Cs6Dy21S34Cl (C2/m): theory against experiment

Volume: lab: 27.45 Å³/atom (293 K, diffraction) | calculated: r²SCAN+rVV10 27.3 Å³/atom